Simulation summary

Compound	Symmetry	System	Theory	Remark	net magnetization [Bohr magnetons per atom]	experiment
KRuO3	P21/c	-0.5% biaxial strain in the (001) plane	hybrid DFT (HSE06)	-	0.20	-
CoPd<sub>5</sub>	R32, no. 155	-2% biaxial strain in the (0001) plane	PBEsol+SOC	-	0.63	-
CrCl3	Pm-3m	on the lattice of MoCl3	BEEF-vdW	-	0.75	unstrained CrCl3 (rhombohedral low-temperature phase, R-3): saturation moment per atom = 0.75 μB (in a saturating field, 2 K, magnetization)
Fe<sub>4</sub>GeHfZn<sub>2</sub>	P4/mmm, no. 123	-	DFT (r2SCAN)	-	0.97	-
Cr<sub>2</sub>NiO<sub>6</sub>Sc	R3, no. 146	-2.4% uniaxial strain along [11-20]	DFT (r2SCAN)	-	0.30	-
I<sub>4</sub>LiNi	P2/m, no. 10	-	HSEsol	-	0.17	-
Ca<sub>6</sub>Cr<sub>2</sub>O	Fm-3m, no. 225	-	DFT (r2SCAN)	not the ground state	1.02	-
Mo3VS8	P-6m2	at 3 GPa	r2SCAN+rVV10	-	0.08	-
Mn<sub>3</sub>Si	Fm-3m, no. 225	-	DFT-LDA	-	0.36	-
EuZnSbF	P4/nmm	-	PBEsol+SOC	-	1.72	-
Mo<sub>2</sub>Te<sub>6</sub>V	C2/m, no. 12	-	hybrid DFT (HSE06)	-	0.22	-
NiCu	Pm-3m	-	revTPSS	-	0.11	-